First-principles data

- SSeSnZn (P3m1, no. 156), (0001)-plane biaxial strain: +2%: rev-vdW-DF2 volume 27 Å³ per atom
- BeCd<sub>3</sub>Mg<sub>2</sub>Te<sub>6</sub> (P3m1, no. 156), (0001)-plane biaxial strain: -1%: HSE strain normal to the (0001) plane 0.727 %
- B<sub>4</sub>Mn (Pnnm, no. 58), (100)-plane biaxial strain: +1%: GGA-PBEsol volume 7 Å³ per atom [experimental value: unstrained B4Mn (C2/m): volume 7.33 Å³/atom (diffraction)]
- In<sub>3</sub>La<sub>2</sub>S<sub>6</sub>Y (C2/m, no. 12): HSE computed smallest direct gap 2.258 eV, hole mass (harmonic mean over directions) 0.331 m_e
- C<sub>10</sub>H<sub>8</sub>Br<sub>2</sub>F<sub>2</sub>N<sub>2</sub>Pd (P-1, no. 2): rVV10 shear modulus (Hill average) 4.00 GPa, Young's modulus (Hill average) 10.94 GPa, Poisson's ratio (Hill average) 0.366
- AgC<sub>2</sub>N<sub>3</sub> (Pnma, no. 62), (001)-plane biaxial strain: +3%: GGA-PBEsol (remark: doubtful) mean electron effective mass 0.65 electron masses
- AuIn<sub>3</sub>N<sub>4</sub>Sr<sub>4</sub> (I4mm, no. 107), (001)-plane biaxial strain: -0.75%: GGA-PBEsol computed band gap 0.0 eV
- CoIr<sub>2</sub> (C2/m, no. 12): r²SCAN lattice constant a 9.710 Å, lattice constant b 2.697 Å, lattice constant c 6.302 Å, density 18.42 g/cm³, mean distance to the nearest neighbour 2.590 Å, β of the conventional cell 104.3 °
- Ta2CrMn3 (R-3m), spins parallel: GGA-PBEsol volume 13 Å³ per atom
- CCuNS (P6<sub>3</sub>mc, no. 186), uniaxial strain ε = -4.5% along [11-20]: r²SCAN volume 17 Å³ per atom [experimental value: unstrained CCuNS (Pbca): volume 16.53 Å³/atom (diffraction)]
- AlMg<sub>2</sub>Si<sub>2</sub> (Immm, no. 71), uniaxial strain ε = -1.6% along [010]: r2SCAN+D3(BJ) computed band gap 0.0 eV
- Al<sub>6</sub>OS<sub>2</sub>Se<sub>6</sub> (Imm2, no. 44): GGA-PBEsol formation energy -1.1 eV per atom
- AgBC<sub>4</sub>N<sub>4</sub> (P-43m, no. 215): GGA-PBEsol (remark: doubtful) hole mass (harmonic mean over directions) 3.956 m_e
- AsIn<sub>2</sub>Ni<sub>3</sub> (R-3m, no. 166), using the Mg<sub>2</sub>Ni<sub>3</sub>As cell parameters: vdW-DF2 density of states within about 0.2 eV of the Fermi level 0.606 states/eV per atom
- V<sub>2</sub>Zr (P6/mmm, no. 191): GGA-PBEsol (remark: doubtful: the cell is unstable against strain in DFT) elastic constant C11 142.0 GPa, elastic constant C12 187.5 GPa, elastic constant C13 116.3 GPa, elastic constant C33 147.2 GPa, elastic constant C44 -18.06 GPa
- AgTi (Fd-3m, no. 227): SCAN density of states within about 0.4 eV of the Fermi level 0.976 states/eV per atom, spin polarisation near the Fermi level 22.83 %, largest spin moment on one atom 1.254 μB
- Co<sub>2</sub>O (Pnnm, no. 58), using the Co<sub>2</sub>N cell parameters: HSE net magnetic moment 1.4 μB per atom
- AlFeSn (I4mm, no. 107): r2SCAN+SOC net magnetic moment 0.3 μB per atom
- AlCu<sub>7</sub> (I4/mmm, no. 139): r²SCAN volume 12 Å³ per atom
- C6H8O4 (P1), at 4 GPa: r2SCAN+D3(BJ) volume 7 Å³ per atom
- NbTaZr (P3m1, no. 156), (0001)-plane biaxial strain: -3.6%: TPSS reflectance at 589 nm 58.48 %, refractive index at 589 nm 2.412, extinction coefficient at 589 nm 3.405, refractive index at 193 nm 0.961, extinction coefficient at 193 nm 2.834
- AsBiK<sub>6</sub> (P-6m2, no. 187): r²SCAN mean electron effective mass 0.12 electron masses
- GdIn<sub>6</sub>Ni<sub>3</sub> (Pmmn, no. 59): PBE+U largest spin moment on one atom 6.940 μB
- rock-salt CTi (Fm-3m, no. 225): PET-MAD-S 1.6 (machine-learned potential) volume 10 Å³ per atom [experimental value: volume 10.13 Å³/atom (diffraction)]
- Ca2PbCl6 (P-31m): HSE06+D3 volume 30 Å³ per atom
- Al<sub>5</sub>Co<sub>6</sub>Ti (Cmmm, no. 65): rVV10 computed band gap 0.0 eV
- Sr2Ti2Sb2OF2 (I4/mmm): LDA+SOC density of states within about 0.2 eV of the Fermi level 0.424 states/eV per atom
- Hf3NbC3N (Amm2), on the lattice of Hf3ZrC3N: LDA density of states within about 0.2 eV of the Fermi level 0.291 states/eV per atom
- Cl<sub>5</sub>H<sub>6</sub>SeSn<sub>2</sub>Ta (Cmc2<sub>1</sub>, no. 36): vdW-DF-cx (remark: doubtful: it includes the strain energy of another functional's geometry) formation energy -0.6 eV per atom
- As<sub>2</sub>Ga<sub>4</sub>NP (R3m, no. 160): GGA-PBEsol volume 19 Å³ per atom
- C<sub>4</sub>MoNb<sub>2</sub>Ta (Cm, no. 8), +3.6% shear deformation between [100] and [010]: r²SCAN density of states within about 0.2 eV of the Fermi level 0.265 states/eV per atom, energy relative to the unstrained cell 10.91 meV/atom, shear stress 8.809 GPa
- B<sub>3</sub>N<sub>4</sub>Sb (Cm, no. 8): r2SCAN+rVV10 lowest optical phonon at the zone centre (negative if imaginary) 101.3 cm⁻¹